Simulation summary

compound; symmetry; case; experiment; theory; remark; result
zinc-blende InN; -; -; InN (P63mc): volume = 15.39 Å³/atom (diffraction); r2SCAN+D3(BJ); -; volume 15 Å³ per atom
cubic perovskite LaTiO3; -; -; -; LDA (VWN); -; density of states within about 0.2 eV of the Fermi level 0.399 states/eV per atom
Sn3ZnO4; P4mm; -; -; PBE+rVV10L; -; calculated smallest direct gap 1.596 eV
Ru4AlGaO8; F-43m; -; -; PET-OMat-S (machine-learned potential); without LO-TO splitting; highest zone-center phonon 624 cm⁻¹
scandium lead niobium oxide (ScPb2NbO6); Pmm2, #25; -; -; r²SCAN; doubtful; electron effective mass 1.00 electron masses
ordered Hf0.5Zr0.5Se2; P-3m1, #164; (0001) plane strained biaxially by +1.5%; -; PET-OMat-S+D3(BJ) (machine-learned potential); -; "energy relative to the unstrained cell 4.530 meV/atom; mean in-plane stress, positive in tension 1.932 GPa"
scandium gallium aluminum oxide (ScGa2AlO6); P-6m2, #187; -; -; MACE-MPA-0 (machine-learned potential); -; bulk modulus 170 GPa
hafnium platinum sulfide (HfPtS4); P2/m, #10; -; -; PBE+D3(BJ); -; electron effective mass 0.46 electron masses
BiSbTe2; P3m1, #156; (0001) plane strained biaxially by -1.2%; -; SevenNet-l3i5+D3(BJ) (machine-learned potential); -; "energy relative to the unstrained cell 1.414 meV/atom; mean in-plane stress, positive in tension -0.583 GPa"
ZrSi2O6; C2, #5; fixed GeSi2O6 cell; -; HSE; -; calculated band gap 7.0 eV
niobium zirconium carbide (NbZrC2); P4/mmm, #123; fixed HfZrC2 cell; -; GGA-PBEsol; -; lowest optical phonon at the zone centre (negative if imaginary) 201.0 cm⁻¹
intermetallic Mn2FeCo; Pmm2, #25; uniaxial [001] strain of +1%; -; GGA-PBE; doubtful; "density of states within about 0.2 eV of the Fermi level 1.167 states/eV per atom; mean Fermi velocity 2.690 10⁵ m/s; energy relative to the unstrained cell 1.411 meV/atom; uniaxial stress, positive in tension 4.140 GPa"